FeCo$_{5}$Ni$_{2}$ in I4/mmm, #139, (100) facet, 5.2 Å film by DFT (PBEsol) => magnetic moment 1.64 μB/atom
GdCuO$_{2}$, (11$\bar{2}$0) slab, about 7 Å thick (on the ordered crystal's own axes), with Ga for the outermost Gd by DFT (PBEsol) => magnetic moment 0.88 μB/atom
Fe$_{2}$Ir$_{3}$Zn in P4/mmm, #123, (101) facet, 10.4 Å film by DFT-LDA => magnetic moment 0.75 μB/atom
Hf$_{4}$Mn$_{2}$Fe$_{3}$Co$_{3}$ in P$\bar{1}$, #2 by BEEF-vdW => magnetic moment 0.72 μB/atom
holmium copper silicide (HoCu2Si2) in I4/mmm by DFT (PBEsol) => magnetic moment 0.73 μB/atom
RbKMnF$_{6}$ in F$\bar{4}$3m, #216, (110) facet, 8.8 Å film by DFT (PBEsol) => magnetic moment 0.33 μB/atom
Zr$_{3}$Fe$_{2}$Rh, (110) slab, about 9 Å thick ({110} on the underlying cubic axes), with Ni for the outermost Fe by HSE12 => magnetic moment 0.19 μB/atom
ScMnCo2C in P4/mmm by r2SCAN meta-GGA => magnetic moment 0.75 μB/atom
hcp Co in P6$_{3}$/mmc, #194 by r2SCAN meta-GGA => magnetic moment 1.76 μB/atom; vs measured: saturation moment per atom 1.72 μB (single crystal, Magnetization curves down to 2.4 K)
Co$_{3}$Ni$_{8}$ in C2/m, #12, (100) facet, 3.8 Å film by HSEsol => magnetic moment 1.23 μB/atom
Fe4B3 in C2/c by r2SCAN meta-GGA => magnetic moment 1.14 μB/atom
LaFeF6 in Fm-3m, (001) surface, 12.8 Å film by DFT (PBEsol) => magnetic moment 0.62 μB/atom
PdNiCu$_{2}$ in R$\bar{3}$m, #166, (10$\bar{1}$0) facet, 4.5 Å film by r2SCAN meta-GGA => magnetic moment 0.20 μB/atom
FeCo$_{2}$Pd$_{3}$ in Cm, #8 by DFT (PBEsol) => magnetic moment 1.23 μB/atom
FePd$_{2}$Cu in I4/mmm, #139, (100) facet, 3.9 Å film by HISS (remark: doubtful: the cells may be in different spin or electronic states, so their differences needn't come from the stated change) => magnetic moment 1.00 μB/atom
CrIr$_{2}$Rh in I4/mmm, #139, (100) facet, 5.7 Å film by DFT (PBEsol) => magnetic moment 0.43 μB/atom
DyAl3 in Pm-3m, (111) surface, 4.9 Å film by DFT (PBEsol) => magnetic moment 1.20 μB/atom
CoNi in P-6m2 by r2SCAN meta-GGA => magnetic moment 1.27 μB/atom; vs measured: CoNi (Fm-3m): saturation moment per atom 1.2 μB (extrapolated to 0 K and infinite field, magnetic induction)
VMnFeGa in F$\bar{4}$3m, #216, (110) facet, 6.0 Å film by r2SCAN+rVV10 (remark: doubtful) => magnetic moment 0.97 μB/atom
MnCoPtGa in F$\bar{4}$3m, #216 by DFT (PBEsol) => magnetic moment 1.25 μB/atom
MnAg3Se4 in I-42m, (100) surface, 5.8 Å film by r2SCAN meta-GGA => magnetic moment 0.25 μB/atom
Ir$_{2}$Co$_{3}$ in I4/mmm, #139, (110) facet, 3.7 Å film by r2SCAN meta-GGA => magnetic moment 1.65 μB/atom
Na$_{2}$Fe$_{2}$OSe$_{2}$ in I4/mmm, #139, (100) facet, 10.0 Å film by r2SCAN meta-GGA => magnetic moment 1.14 μB/atom
FrRuF$_{6}$ in R$\bar{3}$m, #166 by HLE17 => magnetic moment 0.38 μB/atom